Computed values

Measurements on SO2 (Aea2) at ambient pressure find a volume of 18.45 Å³/atom (143 K, diffraction). Within rev-vdW-DF2, SO2 in P21 (at 0.5 GPa) is found to have a volume of 16.8 Å³/atom.